Simulation summary

formula & space group & system & experimental value & functional & remark & result \\
\hline
1T-niobium diselenide & - & shear strain of +3.6% between the [11$\bar{2}$0] and [0001] directions & - & GFN1-xTB (tight binding) & without LO-TO splitting & top zone-centre optical mode 273 cm⁻¹ \\
Hf3SnO8 & I-42m & +3.6% biaxial strain in the (001) plane, other dimensions held & - & r2SCAN+D3(BJ)-ATM & without LO-TO splitting & top zone-centre optical mode 671 cm⁻¹ \\
In2S & Cmcm & -4.5% biaxial strain in the (001) plane, other dimensions held & - & PBEsol & - & density of states N(E) averaged over approximately E$_F$ ± 0.2 eV 0.244 states/eV per atom; E(ε) − E(0) 48.88 meV atom⁻¹; average in-plane stress (tensile positive) -8.384 GPa \\
Ba$_2$CN$_2$Br$_2$ & No. 12 & biaxially strained by -0.5% in the (001) plane & - & PET-MAD-S 1.6+D3(BJ) (machine-learned potential) & - & volume 26.3 A^3/atom \\
GaAl$_2$N$_3$ & No. 71 & - & GaAl2N3 (alloy, P63mc): band gap = 4.87 eV (film, optical transmittance and reflectance) & r2SCAN & - & theoretical minimum direct band gap 3.595 eV \\
Ba2 La1 O6 Ru1 & P-1, #2 & - & - & r2SCAN & not the ground state & net magnetization 0.30 μB/atom \\
RbKBr$_2$ & No. 225 & - & - & DD-RSH-CAM & - & theoretical energy gap 7.05 eV \\
LaAuS$_2$O & No. 4 & - & - & PBEsol & doubtful & static dielectric constant 12.7 \\
MgCdZnSe$_3$ & No. 44 & - & - & r2SCAN & - & mass per unit volume 4.697 g/cm³; mean nearest-neighbour (NN) spacing 2.534 Å; unit-cell parameter a 4.167 Å; lattice parameter b 4.173 Å; unit-cell parameter c 17.85 Å; mean bond length between the Se site and its 4 nearest neighbours 2.563 Å \\
SrAuAs & No. 187 & - & - & r2SCAN & - & mass per unit volume 7.960 g/cm³; mean nearest-neighbour (NN) spacing 2.838 Å; unit-cell parameter a 4.452 Å; unit-cell parameter c 4.369 Å; mean bond length between the As site and its 3 nearest neighbours 2.570 Å \\
TiPt2Ag & I4/mmm & - & - & PBEsol & - & density of states N(E) averaged over approximately E$_F$ ± 0.2 eV 0.431 states/eV per atom; avg. Fermi velocity v$_F$ 4.950 10⁵ m/s; modulus of rigidity (Hill average) 91.75 GPa; E$_{VRH}$ 241.7 GPa; C11 287.5 GPa; C12 184.1 GPa \\
1T-PtS2 & P-3m1 & +2.25% shear strain between [1-100] and [0001] & - & GFN1-xTB (tight binding) & doubtful: it relaxed to a cell whose proportions differ from the given one's by over 8% & lowest q = 0 optical phonon frequency ν$_{opt}$ (minus sign if imaginary) -329.9 cm⁻¹ \\
rock-salt yttrium nitride & - & shear strain of +3.6% between the [001] and [110] directions & - & HSE06 & - & lowest q = 0 optical phonon frequency ν$_{opt}$ (minus sign if imaginary) 195.8 cm⁻¹ \\
RbNaNb$_2$O$_6$ & No. 6 & same cell size and shape as KNaNb$_2$O$_6$ & - & PBEsol & without LO-TO splitting & top zone-centre optical mode 852 cm⁻¹ \\
Zr$_4$ZnGa & No. 97 & - & - & r2SCAN & - & unit-cell parameter a 6.911 Å; unit-cell parameter c 5.058 Å; mass per unit volume 6.873 g/cm³; mean nearest-neighbour (NN) spacing 2.784 Å \\
HfWZr2C4 & Pmmm & - & - & optPBE-vdW & - & ΔH$_f$ -0.75 eV per atom \\